Simulation summary

With MACE-MPA-0 (machine-learned potential), we obtain for MnCoP in P-62m a formation energy of -0.65 eV per atom.

With DFT (PBE), we obtain for TlGaSeTe in Fmmm (-2% uniaxial strain along [100]) a hole mass (harmonic mean over directions) of 0.509 m_e, an energy relative to the unstrained cell of 2.452 meV/atom and a uniaxial stress, positive in tension of -1.264 GPa.

Calculations on Hf2TiNbN4 in Imma (Imma order with 46% unlike pairs) with PET-MAD-S 1.6 (machine-learned potential) yield a volume of 10.9 Å³ per atom.

With DFT (PBE), we obtain for CoBC in P-6m2 (at 6 GPa) a volume of 7.5 Å³ per atom.

Calculations on Cu$_2$GaAlO$_4$ in P-3m1 with WC yield a calculated band gap of 1.05 eV. As measured, CuAl0.5Ga0.5O2 (alloy, R-3m) has a band gap of 2.84 eV (optical absorption).

Calculations on Sr$_2$ZrTiO$_6$ in Pmm2 (at 2 GPa) with GLLB-SC yield an electron effective mass of 1.62 electron masses.

Calculations on Ba$_2$LaTaO$_6$ in R-3 (-2% biaxial strain in the (0001) plane) with DFT (PBEsol) yield a calculated band gap of 3.64 eV.

Calculations on Fe$_3$Pt$_4$Ni$_5$ in Pmmm (+2.4% uniaxial strain along [001]) with r2SCAN meta-GGA yield a magnetic moment of 1.28 μB per atom.